DFT results

Formula  Space group  Theory  Bulk modulus B0 [GPa]  experiment
hexagonal YSrSi₄N₇  #186  DFT-r2SCAN  185  -
alpha-magnesium antimonide  -  DFT-r2SCAN  46  bulk modulus = 36.4 GPa (resonant ultrasound spectroscopy)
cubic Hg₃MgS₄  #215  r²SCAN+rVV10  61  -
rhombohedral Sc₃N₂  #166  DFT-r2SCAN  123  -
orthorhombic Na₂KBO₃  #59  DFT-r2SCAN  54  -
KCuO2  Cmcm  r²SCAN+U  41  -
tetragonal NaLi₃N₄H₈  #82  r²SCAN+rVV10  24  -
TaSb2  C2/m  DFT-r2SCAN  109  bulk modulus = 131.2 GPa (monoclinic, third-order Birch-Murnaghan fit, high-pressure synchrotron XRD)
orthorhombic SnNa₂Br₄  #65  r²SCAN+rVV10  17  -
rhombohedral Bi₂Ba₃O₈  #166  r²SCAN+rVV10  71  -
monoclinic GaCdCuS₃  #8  r²SCAN+rVV10  78  -
Heusler InPd₂Y  -  r²SCAN+rVV10  119  -
trigonal V₂FeAg₂RbO₈  #147  r²SCAN+U  96  -
rhombohedral magnesium hafnate  #148  DFT-r2SCAN  161  -
cubic AlVMn₂  #225  DFT-r2SCAN  106  -
half-Heusler PtMnSb  -  DFT-r2SCAN  118  -
orthorhombic AuRbO₂  #63  DFT-r2SCAN  33  -
tetragonal Bi₄Pd₄Zr₃  #121  DFT-r2SCAN  100  -
β-iron monoboride  #62  DFT-r2SCAN  237  bulk modulus = 248 GPa (powder, X-ray diffraction in a diamond anvil cell to 24 GPa)
Hf3Ni7  P-1  DFT-r2SCAN  189  -
jacobsite (manganese ferrite)  -  r²SCAN+U  172  bulk modulus = 185 GPa (spinel)
monoclinic ZrHfSeS₅  #6  DFT-r2SCAN  30  -
hexagonal Ti₂MgB₆  #191  DFT-r2SCAN  212  -
orthorhombic CaV₂O₉P₂  #62  r²SCAN+U  100  -